First-principles data

F₆InZn (R3̄, No. 148), shear strain of +1.8% between the [0001] and [11̄00] directions | PET-MAD-S 1.6 (machine-learned potential) (remark: without LO-TO splitting) | top optical phonon: 529 cm⁻¹
Zn3GeAl (P63mc) | PBEsol (remark: without LO-TO splitting) | top optical phonon: 269 cm⁻¹
Li3Lu2ScPt3Pb3 (Imm2) | PBEsol (remark: without LO-TO splitting) | top optical phonon: 346 cm⁻¹
AlAs₂Ga₃P₂ (R3m, No. 160) | HSE06 | volume: 21.7 Å³ per atom
TaCo2 (P-1) | PBEsol | volume: 12.4 Å³ per atom [measured: TaCo2 (Fd-3m): volume = 12.59 Å³/atom (diffraction)]
Ca₂Ga₃Si (Cm, No. 8) | r2SCAN | electron-phonon coupling constant λ: 0.646 | electrons' mean free path at 300 K: 4.277 nm
CaCu₂Pb₂Sc (P3̄m1, No. 164) | r2SCAN+rVV10 | energy of formation: -0.39 eV per atom
ZrTiV10 (C2/m) | BEEF-vdW | density of states within about 0.4 eV of the Fermi level: 1.721 states/eV per atom
CHfSiSn (R3m, No. 160), lattice parameters set to GeSiCSn values | PBEsol | density of states within about 0.2 eV of the Fermi level: 1.092 states/eV per atom | mean Fermi velocity: 2.173 10⁵ m/s
Zn3AsCl2I (Pm), on the lattice of Zn3PCl2I | HSE06 | theoretical smallest direct gap: 2.213 eV
LaRu₂Sn₂Sr (P4mm, No. 99) | MACE-MPA-0 (machine-learned potential) | lowest optical phonon at the zone centre (negative if imaginary): 69.20 cm⁻¹
Mo3RhAl4 (Cmmm) | r2SCAN | volume: 14.7 Å³ per atom